Calculated properties

- AuIr5 [Cmmm, orthorhombic], +2% (100) biaxial strain: DFT-LDA calculated bandgap 0.00 eV
- PbHgMg4Se4Te2 [Cm, monoclinic], -3% (010) biaxial strain: rSCAN conduction-band effective mass 0.24 mₑ
- WHfSe4 [P2/m, monoclinic]: rVV10 frequency of the lowest Γ-point optical mode (negative values denote imaginary frequencies) 52.86 cm⁻¹
- barium lithium orthosilicate (Li2BaSiO4) [I-42m, tetragonal]: PBEsol+D3(BJ) atomic volume 11.9 Å^3/atom; vs experiment: Li2BaSiO4 (P63cm): volume = 12.55 Å³/atom (298 K, diffraction)
- SiO2 [I41/amd], +1% uniaxial strain along [100]: r2SCAN meta-GGA calculated smallest direct gap 6.508 eV; vs experiment: unstrained SiO2 (P42/mnm): optical gap = 8.75 eV (single crystal, 290 K, optical absorption threshold)
- Ni2AsI [R3m, rhombohedral]: r2SCAN+rVV10 atomic volume 20.1 Å^3/atom
- IrSr3O6 [Fm-3m, cubic]: HSE06 hybrid DFT maximum local spin moment 1.758 μB
- ScSbGa2O6 [R3, rhombohedral]: MACE-MPA-0 (machine-learned potential) incompressibility 111 GPa